Computed values

Within PET-OMAD-S (machine-learned potential), orthorhombic Sc<sub>2</sub>Te<sub>3</sub> (Fddd) is found to have an average volume per atom of 29 Å^3/atom. As measured, Sc2Te3 (Fddd) has a volume of 29.41 Å³/atom (298 K, diffraction).
monoclinic C<sub>5</sub>H<sub>14</sub>ClN<sub>3</sub> (P2<sub>1</sub>/c) (pressure: 2 GPa) was studied in vdW-DF3-opt2, where its average volume per atom equals 8 Å^3/atom. Measurements on C5H14ClN3 (P21/c) at ambient pressure find a volume of 8.96 Å³/atom (143 K, diffraction).
rhombohedral YAlCO (R-3m) (under uniaxial strain of -1.6% in the [11-20] direction) was studied in DFT-r2SCAN, where its average volume per atom equals 13 Å^3/atom.
Within rVV10, monoclinic C<sub>18</sub>H<sub>12</sub>N<sub>2</sub>Se<sub>2</sub> (C2) is found to have an average volume per atom of 11 Å^3/atom.
Within PET-MAD-S 1.6 (machine-learned potential), BaF2 (P63/mmc) is found to have an average volume per atom of 17 Å^3/atom. As measured, BaF2 (Fm-3m) has a volume of 19.86 Å³/atom (diffraction).
Within DFT-PBEsol, CV2 (Pbcn) (-2% uniaxial strain along [100]) is found to have an average volume per atom of 11 Å^3/atom. As measured, unstrained CV2 (Pbcn) has a volume of 10.99 Å³/atom (diffraction).
Within DFT-HSE06, Co5PbGe (P4/mmm) (remark: doubtful: the cell isn't fully relaxed) is found to have an average volume per atom of 15 Å^3/atom.
Within DFT-HSE06, BeCdGeO4 (I-4) is found to have an average volume per atom of 12 Å^3/atom.